trigonal CoCu<sub>2</sub>Al<sub>6</sub> in P-3m1
functional: PET-OMat-S (machine-learned potential)
G<sub>H</sub>: 39.82 GPa
Hill Young's modulus E<sub>H</sub>: 105.2 GPa
C11: 150.6 GPa
C12: 73.72 GPa
C13: 69.35 GPa
C33: 154.4 GPa

Pb6SSe3Te2 in Pm
functional: PET-OMAD-S (machine-learned potential)
G<sub>H</sub>: 22.92 GPa
Hill Young's modulus E<sub>H</sub>: 59.09 GPa
Poisson's ratio (Voigt–Reuss–Hill average): 0.289
polycrystalline longitudinal sound velocity: 3.055 km s⁻¹
transverse elastic wave velocity in the polycrystal: 1.664 km s⁻¹
elastic Debye temperature θ<sub>D</sub>: 178.8 K

CsCl-type ScRh
functional: DFT (LDA)
G<sub>H</sub>: 58.12 GPa
Hill Young's modulus E<sub>H</sub>: 156.2 GPa
C11: 237.8 GPa
C12: 131.0 GPa
C44: 61.50 GPa
Poisson's ratio (Voigt–Reuss–Hill average): 0.344

monoclinic zinc metastannate (ZnSnO<sub>3</sub>) in Cm
functional: SevenNet-l3i5 (machine-learned potential)
G<sub>H</sub>: 26.66 GPa
Hill Young's modulus E<sub>H</sub>: 72.94 GPa
Poisson's ratio (Voigt–Reuss–Hill average): 0.368
polycrystalline longitudinal sound velocity: 4.679 km s⁻¹
transverse elastic wave velocity in the polycrystal: 2.138 km s⁻¹
elastic Debye temperature θ<sub>D</sub>: 303.4 K

monoclinic PdPtCl<sub>4</sub> in Pc
functional: DFT (PBEsol)
G<sub>H</sub>: 4.49 GPa
Hill Young's modulus E<sub>H</sub>: 11.53 GPa
Poisson's ratio (Voigt–Reuss–Hill average): 0.285
polycrystalline longitudinal sound velocity: 1.714 km s⁻¹
transverse elastic wave velocity in the polycrystal: 0.940 km s⁻¹

CuSnO2 in I4mm
functional: MACE-MPA-0 (machine-learned potential)
G<sub>H</sub>: 30.99 GPa
Hill Young's modulus E<sub>H</sub>: 84.68 GPa
C11: 133.2 GPa
C12: 103.9 GPa
C13: 76.19 GPa
C33: 170.2 GPa

B2 NiAl in Pm-3m
functional: PET-MAD-S 1.6 (machine-learned potential)
G<sub>H</sub>: 73.94 GPa
Hill Young's modulus E<sub>H</sub>: 189.4 GPa
C11: 185.2 GPa
C12: 123.6 GPa
C44: 131.0 GPa
measured: shear modulus = 76 GPa, Young's modulus = 184 GPa (B2, 298 K), C11 = 211.5 GPa (single crystal), C12 = 143 GPa (B2, single crystal, 298 K), C44 = 112.1 GPa (B2)

orthorhombic InGa<sub>2</sub>P<sub>2</sub>Sb in Imm2, on the lattice of InGa2As2Sb
functional: DFT (PBEsol)
G<sub>H</sub>: 32.95 GPa
Hill Young's modulus E<sub>H</sub>: 78.82 GPa
Poisson's ratio (Voigt–Reuss–Hill average): 0.196
polycrystalline longitudinal sound velocity: 4.351 km s⁻¹
transverse elastic wave velocity in the polycrystal: 2.675 km s⁻¹
elastic Debye temperature θ<sub>D</sub>: 295.4 K